Hf$_4$Se$_5$S$_3$ (space group Pm, No. 6) / HSE06+D3(BJ) / volume per atom: 23.1 Å³/atom
Zr$_6$FeGa$_2$ (space group P-62m, No. 189) / GAM / volume per atom: 20.0 Å³/atom
Mg$_2$Ge$_3$O$_8$ (space group C2/m, No. 12) / PBEsol / volume per atom: 10.4 Å³/atom
Cd$_5$HgS$_2$Se$_4$ (space group P1, No. 1) / PET-OMAD-S (machine-learned potential) / volume per atom: 27.0 Å³/atom
In4GaP4Sb (space group Imm2) / r2SCAN / volume per atom: 26.3 Å³/atom
Sc$_5$CuSe$_5$S$_3$ (space group Cm, No. 8) / HSE06 / volume per atom: 23.1 Å³/atom
Co$_4$NiIn$_5$ (space group P4/mmm, No. 123) / r2SCAN (remark: doubtful) / volume per atom: 15.1 Å³/atom
Hf$_6$Re$_2$WPt$_3$ (space group Cmmm, No. 65) / HSEsol / volume per atom: 17.5 Å³/atom
Ca$_4$Ag$_2$Ga (space group R-3m, No. 166) / r2SCAN+rVV10 / volume per atom: 27.5 Å³/atom
LaY3Ag4O4 (space group I4mm) / PBEsol / volume per atom: 18.5 Å³/atom
Sr2LaTe3 (space group P-3m1) / PET-MAD-S 1.6 (machine-learned potential) / volume per atom: 36.3 Å³/atom
V$_3$RhPt$_4$ (space group Amm2, No. 38) / MACE-MPA-0 (machine-learned potential) / volume per atom: 14.4 Å³/atom
Ba$_3$SrRh$_4$Co$_4$Sn$_8$ (space group I4mm, No. 107) / r2SCAN+rVV10 / volume per atom: 21.7 Å³/atom
zinc selenide (ZnSe) (space group Cmc2$_1$, No. 36) / HSE06 / volume per atom: 23.2 Å³/atom; vs lab value: ZnSe (F-43m): volume = 22.76 Å³/atom (diffraction)
Fr$_5$Br$_2$I$_3$ (space group C2/m, No. 12) / r2SCAN / volume per atom: 58.1 Å³/atom
Hg2CuTi-type CrFe$_2$Ga / r2SCAN / volume per atom: 12.6 Å³/atom; vs lab value: CrFe2Ga (Fm-3m): volume = 12.35 Å³/atom (diffraction)